DFT results

With mBJ, we obtain for ordered WSe1.75S0.25 [Cm, no. 8] ((001)-plane biaxial strain: -3%) a CBM effective mass of 0.46 m_e.

With PW91, we obtain for GaY5N6 [P-6m2] a direction-averaged hole mass mh (harmonic mean) of 0.318 m_e.

Calculations on ordered Cd0.375Zn0.625 [Pmm2, no. 25] with PBE+D3(BJ) yield a DOS near EF (about ±0.2 eV) of 0.262 states/eV per atom.

With rev-vdW-DF2, we obtain for PdAu [R-3m] (+1.2% uniaxial strain along [1-100]) a mean magnitude of the group velocity on the Fermi surface of 4.913 10⁵ m/s, an E_strained − E_unstrained of 0.823 meV atom⁻¹ and a longitudinal stress in uniaxial tension (+) or compression (−) of 1.311 GPa.

Calculations on beta-cristobalite-type germanium dioxide [I-42d, no. 122] with PBEsol yield a calculated VBM–CBM gap of 3.8 eV. When GeO2 (rutile, P42/mnm) is measured, the band gap is 4.68 eV (10 K, optical absorption).

With LDA, we obtain for LiMn2Te4 [Fd-3m, no. 227] (NM calculation) (remark: doubtful) a DOS near EF (about ±0.4 eV) of 1.687 states/eV per atom.

With r2SCAN, we obtain for Sc2YGa2N5 [R3m, no. 160] a formation enthalpy of -1.3 eV atom⁻¹.

With PBE, we obtain for LaGa2 [P6/mmm, no. 191] a mass per unit volume of 6.388 g/cm3, a ⟨dNN⟩ of 2.783 Å, a lattice constant a of 4.332 Å, a unit-cell edge length c of 4.453 Å and a mean distance between the lanthanum site and the 12 closest atoms of 3.348 Å. In the lab, LaGa2 (P6/mmm) shows a = 4.329 Å (hexagonal).